Computed values

optB86b-vdW run on AuMgBa (space group P4/nmm) finished: volume = 29 Å³ per atom
BEEF-vdW run on Zr2SnSe3Te3 (space group Cm) finished: volume = 32 Å³ per atom
DFT (PBEsol) run on TaHf2C2 (space group R-3m) finished: volume = 14 Å³ per atom
PET-OMat-S+D3(BJ) (machine-learned potential) run on AgLiC2 (space group P-6m2) finished: volume = 16 Å³ per atom
DFT (PBEsol) run on SnCdCu2S2Te2 (space group C2) finished: volume = 25 Å³ per atom
MACE-MPA-0 (machine-learned potential) run on AlGaLi2O4 (space group I-4) finished: volume = 11 Å³ per atom
DFT (PBEsol) run on NbW4Mo (space group P-1) finished: volume = 16 Å³ per atom
PET-OMat-S (machine-learned potential) run on Co2TaMg (space group P4/mmm), ε_biax = +0.8% in the (001) plane finished: volume = 14 Å³ per atom
DFT (PBEsol) run on KNaCd2Bi2 (space group P4mm) finished: volume = 31 Å³ per atom
DFT (PBEsol) run on Ni2ZrSi2 (space group I4/mmm), at a pressure of 10 GPa finished: volume = 13 Å³ per atom [experiment: Ni2ZrSi2 (I4/mmm) at ambient pressure: volume = 13.61 Å³/atom (diffraction)]
r2SCAN+SOC run on Nb4CN3 (space group P-3m1) finished: volume = 11 Å³ per atom
OFR2 run on Mg2InN (space group R-3m) finished: volume = 17 Å³ per atom
PET-MAD-S 1.6 (machine-learned potential) run on Cd6S5Se (space group P3m1) finished: volume = 26 Å³ per atom
DFT-LDA run on ScBa2O4 (space group I4/mmm) finished: volume = 16 Å³ per atom
MACE-MPA-0 (machine-learned potential) run on Ge7Si3 (space group R3m), ε_biax = +1.6% in the (11-20) plane finished: volume = 23 Å³ per atom
BEEF-vdW run on VHf2N3 (space group Immm) finished: volume = 11 Å³ per atom
DFT (PBEsol) run on CuNiTi4 (space group P4/mmm) finished: volume = 14 Å³ per atom
r2SCAN+SOC run on GePbSi2C3Sn (space group Cm) finished: volume = 16 Å³ per atom
DFT (PBEsol) run on AlKGeO4 (space group I-4) finished: volume = 16 Å³ per atom
r2SCAN-L run on NiCu2In4 (space group R-3m) finished: volume = 20 Å³ per atom
r2SCAN meta-GGA run on Ga3AsSb2 (space group Cmc2_1) finished: volume = 27 Å³ per atom
r2SCAN meta-GGA run on Ga5PAsSb3 (space group R3m), ε_biax = +0.8% in the (10-10) plane finished: volume = 26 Å³ per atom
PET-MAD-S 1.6 (machine-learned potential) run on C4Nb7Mo (space group P3m1) finished: volume = 14 Å³ per atom
MACE-MPA-0 (machine-learned potential) run on ZnAg2SiS2TeSe (space group Cm) finished: volume = 24 Å³ per atom
r2SCAN meta-GGA run on BiYO4 (space group P2/c) finished: volume = 13 Å³ per atom
r2SCAN meta-GGA run on PtRu (space group P4/mmm) finished: volume = 14 Å³ per atom
r2SCAN meta-GGA run on Ti4CN3 (space group Amm2) finished: volume = 10 Å³ per atom
optB88-vdW run on CaRu2GeAs (space group I4mm), -0.5% biaxial strain in the (100) plane finished: volume = 18 Å³ per atom
MACE-MPA-0 (machine-learned potential) run on AgSr2 (space group Pnnm) finished: volume = 44 Å³ per atom
DFT-LDA run on 4H-germanium (space group P6_3/mmc), initial symmetry P63/mmc finished: volume = 23 Å³ per atom [experiment: Ge (Fd-3m): volume = 22.63 Å³/atom (diffraction)]
DFT (PBEsol) run on zinc carbodiimide (ZnCN2) (space group C2/m) (remark: doubtful: it relaxed to a cell whose proportions differ from the given one's by over 8%) finished: volume = 11 Å³ per atom [experiment: ZnCN2 (I-42d): volume = 13.16 Å³/atom (293 K, diffraction)]
SevenNet-l3i5 (machine-learned potential) run on Ba3GeO5 (space group P-43m) finished: volume = 20 Å³ per atom